First-principles data

trigonal LiTm2PS2 (P-3m1, No. 164); DFT-r2SCAN; cell volume per atom: 20 Å^3/atom
Cd2Al4Cr3Te12 (P-3m1); r2SCAN+rVV10; ΔEf: -0.5 eV per atom
orthorhombic Ba2(PO4)I (Pbcm, No. 57), (010)-oriented surface, against: Si; r2SCAN+rVV10; IE (semilocal DFT): 6.21 eV; electron affinity at the semilocal level: 1.53 eV
orthorhombic FeVW6Se16 (Pmm2, No. 25); r2SCAN+rVV10; ρ_calc: 8.30 g/cc; cohesive energy Ec: 4.87 eV per atom; electronic density of states at the Fermi level N(EF): 0.108 per eV per atom
cubic NiZnSn (F-43m, No. 216); DFT-r2SCAN; ρ_calc: 7.93 g/cc; formation energy with respect to competing phases: 36 meV atom⁻¹; cohesive energy Ec: 3.29 eV per atom; electronic density of states at the Fermi level N(EF): 0.41 per eV per atom
Rb2Hf6N9 (P-31m); DFT-r2SCAN; ΔEf: -1.5 eV per atom
Ti3C (R-3m), (0001) surface; DFT-r2SCAN; surface energy per unit area: 2.0 J/m²
GdO (R-3m); r2SCAN+rVV10; cell volume per atom: 19 Å^3/atom
trigonal W3C2 (P31m, No. 157); DFT-r2SCAN; cell volume per atom: 12 Å^3/atom
tetragonal Sn(PO4)F (P4/n, No. 85), (001)-oriented surface; DFT-r2SCAN; surface energy per unit area: 0.5 J/m²
Gd3InO6 (R-3); DFT-r2SCAN; magnetization M: 0.0 Bohr magnetons per atom
ZrNbTe4 (P2/m); r2SCAN+D4; G: 21 GPa; elastic modulus: 50 GPa
cubic HfO2; DFT-r2SCAN; magnetization M: 0.0 Bohr magnetons per atom
hexagonal AlB3C3 (P6322, No. 182); DFT-r2SCAN; compression modulus: 189 GPa
monoclinic Be2SnSiAs4 (Pc, No. 7); r2SCAN+rVV10; ρ_calc: 4.74 g/cc; formation energy with respect to competing phases: 19 meV atom⁻¹; cohesive energy Ec: 3.79 eV per atom
monoclinic K3VO3(O2) (Cm, No. 8), (11-1)-oriented surface; DFT-r2SCAN (remark: perhaps lowered by a distortion); surface energy per unit area: 0.4 J/m²
triclinic SrLa3CoTi3O12 (P1, No. 1); DFT-r2SCAN; ΔEf: -3.3 eV per atom
wurtzite-stannite Cu2MnGeSe4; DFT-HSE06; ΔEf: -0.5 eV per atom
YScCu4 (F-43m); DFT-r2SCAN; cell volume per atom: 16 Å^3/atom
RhSn12Ge2SbO32 (Fmmm); DFT-HSE06; theoretical band gap in the presence of spin-orbit coupling: 1.75 eV; ρ_calc: 6.90 g/cc; formation energy with respect to competing phases: 31 meV atom⁻¹
LuCoB4 (Pbam); DFT-r2SCAN; ρ_calc: 8.51 g/cc; formation energy with respect to competing phases: -57 meV atom⁻¹; cohesive energy Ec: 6.27 eV per atom; electronic density of states at the Fermi level N(EF): 0.29 per eV per atom
KV2Mo2O8(AsO4) (P-1), carriers: holes; DFT-HSE06 (remark: without spin-orbit coupling); mh* in the lightest direction (HSE06): 6.37 m₀; mh* in the heaviest direction (HSE06): 36.83 m₀; assured HSE06 hole DOS effective mass: 8.29 m₀; hole Fermi surface complexity factor (HSE06): 1.2; assured hole Fermi surface complexity factor (HSE06): 1.1; minimum vertical separation between the two highest valence bands near the VBM (HSE06): 0.00 eV
Cd21Se22S (P-1), (010) surface; DFT-r2SCAN (remark: perhaps lowered by a distortion); surface energy per unit area: 0.4 J/m²
cubic Zr3AlC (Pm-3m, No. 221); DFT-r2SCAN; G: 85 GPa; elastic modulus: 213 GPa
cubic NiO2 (Fd-3m, No. 227); r2SCAN+U; ΔEf: -0.7 eV per atom
orthorhombic LiZn2BS4 (Pna21, No. 33); DFT-HSE06; theoretical E_gap: 3.9 eV
In2SeS (P3m1); r2SCAN+rVV10; cell volume per atom: 32 Å^3/atom
cubic ZrPd3 (Pm-3m, No. 221); DFT-PBEsol; ΔEf: -0.8 eV per atom; vs experiment: ZrPd3 (P63/mmc): formation enthalpy = -337.6 kJ/mol (powder, direct synthesis calorimetry)
tetragonal CuAl3PN5 (I-42m, No. 121), (114)-oriented surface; r2SCAN+rVV10 (remark: may be polar); surface energy per unit area: 2.9 J/m²
trigonal PtMo2O8 (P-3, No. 147); DFT-HSE06; ΔEf: -1.5 eV per atom
orthorhombic LuAsO3 (Pnma, No. 62); DFT-r2SCAN; magnetization M: 0.0 Bohr magnetons per atom
orthorhombic Cs8(N3)7(OH) (Pmm2, No. 25); DFT-HSE06; theoretical E_gap: 4.7 eV